Calculated properties

Compound & Space group & Theory & Remark & Result & experiment \\
\hline
KEuGeS₄ & No. 4 & DFT (LDA) & the same as without the splitting, since it is a metal in LDA & maximum phonon frequency at Γ with the non-analytical term correction 421 cm⁻¹ & - \\
manganosite (MnO) & - & MS2 & - & cell parameter a 4.408 Å & a = 4.44 Å (NaCl type, 298 K) \\
cubic Laves phase YRh₂ & - & rev-vdW-DF2 & - & formation enthalpy -0.75 eV/atom & formation enthalpy = -196 kJ/mol (by direct-synthesis calorimetry) \\
Ca₅(PO₄)₃F & No. 176 & DFT-r2SCAN & - & bulk modulus K 95 GPa & bulk modulus = 94 GPa (apatite, powder, natural mineral, isotropic compact, extrapolated from high pressure to full density, ultrasonic wave propagation) \\
Ni₂SiO₄ & No. 227 & vdW-DF3-opt2 & - & formation enthalpy -1.66 eV/atom & formation enthalpy = -1390 kJ/mol (powder, 298.15 K) \\
D03 Fe₃Ga & No. 225 & rev-vdW-DF2 & - & single-crystal elastic constant C33 204 GPa; single-crystal elastic constant C44 139 GPa; single-crystal elastic constant C66 139 GPa & - \\
Sr₂CdGe₂OS₆ & No. 113 & AM05 & - & volume 24.0 Å^3/atom & - \\
EuGa₂Se₄ & No. 70 & r2SCAN0 & - & volume 26.6 Å^3/atom & volume = 26.18 Å³/atom (diffraction) \\
Na₂SrGeS₄ & No. 161 & B3LYP & - & cell parameter a 24.099 Å; c 7.065 Å & a = 23.543, c = 6.946 Å (296 K, diffraction) \\
chalcopyrite ZnSiP2 & I-42d & DFT-r2SCAN & - & electronic dielectric constant 9.49 & electronic permittivity = 9.68 (along c, 300 K, infrared reflectivity) \\
zircon-type CeVO₄ & - & r2SCAN, Reuss's bound, as under hydrostatic pressure & - & bulk modulus K 106 GPa & bulk modulus = 112 GPa (powder, high-pressure XRD) \\
tetragonal SrMoO₄ & - & HSEsol & of the electrons alone, at long wavelengths & index of refraction 1.84; birefringence 0.00226 & refractive index = 1.91 (at 589 nm) \\
perovskite KMgF3 & Pm-3m & PBE+D3 & - & electronic dielectric constant 2.08 & electronic permittivity = 2.04 (cubic perovskite) \\
Tb₃Fe₅O₁₂ & No. 230 & revPBE & - & formation enthalpy -2.04 eV/atom & - \\
Na₂O & No. 225 & HSEsol & - & volume 13.6 Å^3/atom & volume = 14.25 Å³/atom (diffraction) \\
FeOCl & No. 59 & BLYP & it relaxed far from the starting structure & calculated E_gap 0.26 eV & band gap = 1.9 eV \\